WMoS2Se2 [P2/m], nanosheet, layer number N = 1
functional: r²SCAN+D3(BJ)-ATM+SOC
remark: doubtful: it includes the strain energy of another functional's geometry
formation energy per atom: -0.77 eV per atom

Zr2InN [R-3m]
functional: HSE
remark: doubtful: it includes the strain energy of another functional's geometry
formation energy per atom: -1.15 eV per atom

Y5HfP6 [C2/m]
functional: GGA-PBEsol
formation energy per atom: -1.64 eV per atom

Ti7Nb3 [C2/m]
functional: GGA-PBEsol
formation energy per atom: 0.05 eV per atom

silver arsenate [R3c]
functional: MACE-MPA-0 (machine-learned potential)
formation energy per atom: -0.76 eV per atom
observed: Ag3AsO4 (P-43n): formation enthalpy = -634 kJ/mol (at 298 K)

Rb2Cs2Au8AsP3 [C222]
functional: r²SCAN
formation energy per atom: -0.47 eV per atom

MnCo5Ga2 [I4/mmm]
functional: GAM
remark: doubtful: it includes the strain energy of another functional's geometry
formation energy per atom: -0.21 eV per atom

CoNi11Zn4C2 [Fmmm]
functional: GGA-PBEsol
formation energy per atom: -0.12 eV per atom

InGe6Te8 [R-3]
functional: rMS-RPBEl
remark: doubtful: it includes the strain energy of another functional's geometry
formation energy per atom: -0.02 eV per atom

TaMnNi3Rh3 [Amm2]
functional: r²SCAN+rVV10
remark: doubtful: it includes the strain energy of another functional's geometry
formation energy per atom: -0.36 eV per atom

La4SOSe4 [Amm2]
functional: DFT-LDA
formation energy per atom: -2.34 eV per atom

Pd3Pt3AlIn [C2/m]
functional: GGA-PBEsol
formation energy per atom: -0.52 eV per atom

Au3Ag2In [Pmmn]
functional: WC
remark: doubtful: it includes the strain energy of another functional's geometry
formation energy per atom: -0.10 eV per atom

MgS2 [Pa-3]
functional: PBEsol+D3
remark: doubtful: it includes the strain energy of another functional's geometry
formation energy per atom: -1.15 eV per atom

YScTa2N4O2 [Cm]
functional: GGA-PBEsol
formation energy per atom: -2.00 eV per atom

Na2PbI4 [Cmmm]
functional: SOGGA11
remark: doubtful: it includes the strain energy of another functional's geometry
formation energy per atom: -0.88 eV per atom